{"compound": "rhombohedral Mg2HfGeO6", "space_group": "R3", "system": "at 4 GPa", "method": "LAK", "computed band-gap energy [eV]": 5.55}
{"compound": "LuYO3", "space_group": "P3m1", "system": "+1% uniaxial strain along [11-20], other dimensions held", "method": "PBE", "computed band-gap energy [eV]": 4.26}
{"compound": "InGaO3 II", "method": "GW (G0W0@PBE)", "computed band-gap energy [eV]": 2.92, "experiment": "InGaO3 (β-Ga2O3 type, C2/m): band gap = 3.3 eV (approximate)"}
{"compound": "trigonal BaMg2P2", "space_group": "P-3m1", "system": "+1.5% biaxial strain in the (0001) plane", "method": "LDA", "computed band-gap energy [eV]": 1.06}
{"compound": "rhombohedral InScO3", "space_group": "R3c", "method": "PBE", "computed band-gap energy [eV]": 2.93}
{"compound": "monoclinic ordered Hf0.5Zr0.5O2", "space_group": "Pc", "method": "HSE06@PBE", "computed band-gap energy [eV]": 6.01}
{"compound": "SrPbO2", "space_group": "Pma2", "method": "PW91", "computed band-gap energy [eV]": 1.25}
{"compound": "Bi2S3", "system": "free-standing 2D crystal", "method": "PBEsol", "computed band-gap energy [eV]": 1.03}
{"compound": "anatase-type SnO2", "space_group": "I4_1/amd", "method": "PBEsol", "computed band-gap energy [eV]": 1.54, "experiment": "SnO2 (rutile, P42/mnm): band gap = 3.7 eV (0 K)"}
{"compound": "YGaN2", "space_group": "P-4m2", "method": "GW (G0W0@PBE)", "computed band-gap energy [eV]": 1.02}
{"compound": "monoclinic KMnS2", "space_group": "C2/c", "method": "HSEsol", "computed band-gap energy [eV]": 0.65}
{"compound": "tetragonal Sr2ZrTiO6", "space_group": "P4mm", "method": "PBE+rVV10L", "computed band-gap energy [eV]": 1.87}
{"compound": "hexagonal ordered In0.75Ga0.25N", "space_group": "P6_3mc", "method": "vdW-DF-cx", "remark": "doubtful: the gap is so narrow that the bands may be crossed or inverted", "computed band-gap energy [eV]": 0.12}
{"compound": "NaGaSe2", "space_group": "P-6m2", "method": "PBE+D3(BJ)", "computed band-gap energy [eV]": 0.00}
{"compound": "Bi2Sb2Te3Se3", "system": "sheet, -0.8% biaxial strain in its plane", "method": "PBEsol", "computed band-gap energy [eV]": 0.42}
{"compound": "trigonal ordered ZnSe0.75Te0.25", "space_group": "P3m1", "method": "GW (G0W0@PBE)", "computed band-gap energy [eV]": 1.41}
{"compound": "monoclinic ordered Ga0.25Al0.75N", "space_group": "Cc", "method": "PBE0@PBE", "computed band-gap energy [eV]": 5.18, "experiment": "Ga0.25Al0.75N (alloy, wurtzite, P63mc): band gap = 5.25 eV (film, 300 K, deep-UV photoluminescence)"}
{"compound": "trigonal InGaSSe", "space_group": "P3m1", "system": "+2.4% biaxial strain in the (0001) plane", "method": "PBE0@PBE", "computed band-gap energy [eV]": 1.33}
{"compound": "rhombohedral TiW", "space_group": "R-3m", "method": "PBEsol", "computed band-gap energy [eV]": 0.00}
{"compound": "trigonal W4MoCAs4", "space_group": "P3m1", "system": "-1.5% biaxial strain in the (11-20) plane", "method": "r²SCAN", "computed band-gap energy [eV]": 0.00}
{"compound": "BaWF6", "space_group": "Fm-3m", "method": "PBEsol", "computed band-gap energy [eV]": 0.00}
{"compound": "CTa2", "space_group": "P-3m1", "system": "on the lattice of CV2", "method": "PBE", "computed band-gap energy [eV]": 0.00, "experiment": "unstrained CTa2 (hexagonal L'3 type, P63/mmc): band gap = 0 eV (a metal, no gap)"}
{"compound": "monoclinic ordered Na0.5Li0.5Pd3", "space_group": "C2/m", "system": "-1% biaxial strain in the (001) plane", "method": "PBEsol", "computed band-gap energy [eV]": 0.00}
{"compound": "rhombohedral YAlPAs", "space_group": "R3m", "system": "on the lattice of InAlPAs", "method": "GW (G0W0@PBE)", "computed band-gap energy [eV]": 2.15}
{"compound": "rhombohedral Li8WO6", "space_group": "R-3", "system": "-3% biaxial strain in the (0001) plane", "method": "PBEsol", "computed band-gap energy [eV]": 0.00}
{"compound": "hexagonal SnMoS4", "space_group": "P-6m2", "method": "r2SCAN+D3(BJ)", "computed band-gap energy [eV]": 0.22}
{"compound": "orthorhombic Ga2S3", "space_group": "Imm2", "system": "at 6 GPa", "method": "HSE06@PBE", "computed band-gap energy [eV]": 2.60, "experiment": "Ga2S3 (monoclinic, Cc) at ambient pressure: band gap = 3.05 eV (single crystal, 300 K, thermoreflectance)"}
{"compound": "cubic MgIr2O4", "space_group": "Fd-3m", "system": "+1% biaxial strain in the (001) plane", "method": "HSE06@PBE", "computed band-gap energy [eV]": 2.65}
{"compound": "tetragonal Fe2RuPd", "space_group": "P4/mmm", "method": "PBE", "remark": "not the ground state", "computed band-gap energy [eV]": 0.00}
{"compound": "triclinic Hf2Sn2SeS7", "space_group": "P1", "system": "+1.5% biaxial strain in the (001) plane", "method": "PW91", "computed band-gap energy [eV]": 0.26}
{"compound": "W2TeO9", "space_group": "Cmmm", "system": "+4.5% shear strain between [100] and [001]", "method": "PBE", "computed band-gap energy [eV]": 0.60}
{"compound": "monoclinic GeSiN2O", "space_group": "P2_1", "method": "r2SCAN+D3(BJ)", "computed band-gap energy [eV]": 4.22}